Cr4BC [P4/mbm, #127] by DFT-HSE06 -> density of states within about 0.4 eV of the Fermi level 0.511 states/eV per atom
Rh2Al3 [I4/mmm] by HSE12s -> calculated band gap 0.0 eV
ZnAl2SnN4 [P1, #1] by AM05+U (remark: doubtful: it includes the strain energy of another functional's geometry) -> energy relative to the Pm order with 46% unlike pairs -3.823 meV/atom
PbCd2SeTe2 [P3m1, #156] by PBE0 -> calculated band gap 2.0 eV
C3H3IO2 [Cmce], at 0.5 GPa by r2SCAN+D3(BJ) -> longest distance from H to its first shell of neighbours 1.083 Å, change in volume -4.150 %
CaScPd2As2 [P-3m1, #164] by TM -> volume 19 Å³/atom
Li2Ba2SbBi [P-6m2, #187], [0001], [11-20] shear strain component = +4.5% by DFT-PBEsol -> calculated smallest direct gap 0.668 eV
2H-BaNiO3 [P63/mmc, #194], +2% (0001) biaxial strain by DFT-PBEsol (remark: doubtful: two programs disagree under PBEsol) -> energy relative to the unstrained cell 6.204 meV/atom
Ba2SnI6 [R-3m, #166] by r2SCAN+rVV10 -> density 4.468 g/cm³, mean distance to the nearest neighbour 3.366 Å, lattice constant a 4.892 Å, lattice constant c 62.11 Å, mean distance from the Ba site to its 6 nearest neighbours 3.419 Å
Li6UO6 [R-3m, #166], +1% (0001) biaxial strain by DFT-HSE06 (remark: doubtful) -> hole mass (harmonic mean over directions) 2.531 m_e
Cs2AgBiCl6 double perovskite [Fm-3m], -1.5% biaxial strain in the (001) plane by DFT-r2SCAN -> hole mass (harmonic mean over directions) 0.403 m_e, energy relative to the unstrained cell 2.851 meV/atom, mean in-plane stress, positive in tension -0.892 GPa
USn2 [Cmmm, #65] by DFT-r2SCAN -> density of states within about 0.2 eV of the Fermi level 1.269 states/eV per atom, spin polarisation near the Fermi level 55.69 %, largest spin moment on one atom 2.417 μB; vs experiment: ordered moment 1.56 μB (for U, 1.5 K, neutron powder diffraction)
Ta2V3W [R-3m, #166], -2% (11-20) biaxial strain by DFT (LDA) -> energy relative to the unstrained cell 13.57 meV/atom, mean in-plane stress, positive in tension -7.591 GPa
HgMnF6 [C2/m] by vdW-DF-cx+SOC -> net moment 0.4 μB/atom
RuSe4 [C2/m, #12], -1.5% (001) biaxial strain by r2SCAN+rVV10 -> density of states within about 0.2 eV of the Fermi level 0.267 states/eV per atom, energy relative to the unstrained cell 4.901 meV/atom, mean in-plane stress, positive in tension -2.433 GPa
Pt2Zr2MoWS12 [C2] by rev-vdW-DF2 -> mean distance from the Zr site to its 6 nearest neighbours 2.572 Å
Pd4Au2Ag3 [C2/m, #12] by PET-OMat-S (machine-learned potential) -> volume 17 Å³/atom
ordered Ga0.5In1.5NSb [Pm, #6], ε = +2.4% along [001], all other strain components zero by DFT-HSE06 -> calculated band gap 0.0 eV
RbCuZnS2 [Cmme, #67] by DFT-r2SCAN -> volume 23 Å³/atom
MgP2O6 [P-31m], on the lattice of MgAs2O6 by DFT-HSE06 -> mean distance to the nearest neighbour 1.813 Å, mean distance from the P site to its 6 nearest neighbours 1.758 Å
Y3Te2Se2 [C2/m, #12] by DFT-HSE06 -> calculated band gap 0.0 eV
Pb3Cd2S4Se [R3m] by DFT-r2SCAN -> calculated smallest direct gap 0.954 eV
KBiSe2 [P4/mbm, #127] by DFT-PBEsol -> volume 28 Å³/atom; vs experiment: KBiSe2 (R-3m): volume 30.22 Å³/atom (298 K, diffraction)
AuAg [Pm-3m, #221] by BEEF-vdW -> density of states within about 0.2 eV of the Fermi level 0.272 states/eV per atom, energy relative to the I41/amd structure 36.10 meV/atom
Ti3Nb3CN5 [P3m1, #156] by DFT-HSE06 -> calculated band gap 0.0 eV
BaIrGeO6 [P312, #149], -1% (0001) biaxial strain by vdW-DF-C09 -> density of states within about 0.2 eV of the Fermi level 0.685 states/eV per atom, spin polarisation near the Fermi level 33.20 %, largest spin moment on one atom 0.721 μB
FeAlGe [P4/nmm, #129] by AM05 -> density of states within about 0.2 eV of the Fermi level 0.610 states/eV per atom
MgRhCuZn [Pmmm, #47] by DFT-HSE06 (remark: doubtful: it includes the strain energy of another functional's geometry) -> energy of formation -0.4 eV/atom
FeGaO4 [I41md, #109] by DFT-HSE06 -> volume 9 Å³/atom
CoPd4Ni2Cu [P4mm, #99] by DFT-PBEsol -> bulk modulus 204 GPa
PdCd [Pm-3m, #221] by MVS (remark: doubtful) -> mean Fermi velocity 8.290 10⁵ m/s
C17Fe5PtO16 [P-1, #2] by HISS -> calculated smallest direct gap 2.796 eV